{"compound": "sodalite-type magnesium oxide", "system": "-3% biaxial strain parallel to (001)", "method": "DFT-PBE", "volume per atom [A^3/atom]": 14, "measured": "unstrained MgO (Fm-3m): volume = 9.34 Å³/atom (300 K, diffraction)"}
{"compound": "zinc-blende SnGe", "system": "-1.5% biaxial strain parallel to (110)", "method": "DFT (LDA)", "volume per atom [A^3/atom]": 28}
{"compound": "Sc5InN6", "space_group": "C2/m", "system": "+0.8% biaxial strain in the (001) plane", "method": "PET-OMAD-S (machine-learned potential)", "volume per atom [A^3/atom]": 11}
{"compound": "trigonal lanthanum oxyselenide (La2O2Se)", "space_group": "P-3m1, no. 164", "method": "DFT-PBEsol", "volume per atom [A^3/atom]": 20, "measured": "volume = 20.44 Å³/atom (diffraction)"}